DFT results

V2MoCr in Fm-3m / PBEsol / elastic constant C44 44.37 GPa / Poisson's ratio (Hill average) 0.370 / longitudinal speed of sound in a polycrystal 6.419 km/s / transverse speed of sound in a polycrystal 2.915 km/s / elastic Debye temperature 416.1 K
Ge2P3SbZn2 in C2, [010] axis strained uniaxially by -2.4% / PET-MAD-S 1.6 (machine-learned potential) / lowest optical phonon at the zone centre (negative if imaginary) 81.75 cm⁻¹
CdCl2H2O2Pb in P3m1 / r2SCAN / lowest optical phonon at the zone centre (negative if imaginary) 37.80 cm⁻¹
MoNb3S8 in R3m / r²SCAN+D3(BJ) (remark: without LO-TO splitting) / highest zone-center phonon frequency 400 cm⁻¹
silver selenide in P212121 / PET-OMAD-S (machine-learned potential) / volume 19 Å³ per atom [measured: volume 19.86 Å³/atom (290 K, diffraction)]
fluorine in R-3m / SevenNet-l3i5+D3(BJ) (machine-learned potential) / lowest optical phonon at the zone centre (negative if imaginary) -77.43 cm⁻¹
Cu2Nb in I4/mmm / HISS+SOC / density of states within about 0.2 eV of the Fermi level 0.645 states/eV per atom / mean Fermi velocity 5.985 10⁵ m/s
AlAsGeSe in P3m1 / MACE-MPA-0+D3(BJ) (machine-learned potential) / formation energy -0.3 eV per atom
La3Sc2P4As in Immm / r2SCAN / formation energy -1.6 eV per atom
SnTl2Se2O8 in R-3m / SevenNet-l3i5 (machine-learned potential) / bulk modulus 18 GPa
Hf2S4Se4TaW in C2/m / r²SCAN+D3(BJ) / lowest optical phonon at the zone centre (negative if imaginary) 30.42 cm⁻¹
CaINSr in P-3m1, -1% (0001) biaxial strain / MACE-MPA-0+D3(BJ) (machine-learned potential) / volume 24 Å³ per atom
HfNbN in Cmmm / HSE06 / volume 14 Å³ per atom
AsB2P in P-4m2 / HSE06 / lattice constant a 3.284 Å / lattice constant c 4.650 Å / density 4.222 g/cm³ / mean distance to the nearest neighbour 1.996 Å / mean distance from B to its 4 nearest neighbours 2.012 Å
Ca2Sb2Sr in P-3m1 / PET-OMAD-S (machine-learned potential) / elastic constant C44 25.13 GPa / Poisson's ratio (Hill average) 0.277 / longitudinal speed of sound in a polycrystal 3.645 km/s / transverse speed of sound in a polycrystal 2.024 km/s / elastic Debye temperature 205.5 K
CuRuZr4 in P4/mmm / PBEsol / bulk modulus 132 GPa
AgHg2InSSe3 in Cm / HSE06 / theoretical band gap 0.5 eV
BeSe2Sn in P63mc / LDA / density of states within about 0.2 eV of the Fermi level 0.079 states/eV per atom
F3Li3MoS3 in R3 / BEEF-vdW / formation energy -1.8 eV per atom
VPtAl2 in P4/mmm / PET-OMAD-S (machine-learned potential) / lowest optical phonon at the zone centre (negative if imaginary) 115.2 cm⁻¹
Ru2VZn in Fm-3m, P = 10 GPa / PET-MAD-S 1.6 (machine-learned potential) (remark: without LO-TO splitting) / highest zone-center phonon frequency 238 cm⁻¹
InGaTe3 in Cmc21 / rVV10 / volume 33 Å³ per atom
Cu2GeHgS2Se2 in Fmm2 / PET-OMAD-S (machine-learned potential) / bulk modulus 69 GPa
SrAg2SiS3Se in P1 / PBEsol (remark: doubtful) / static dielectric constant 14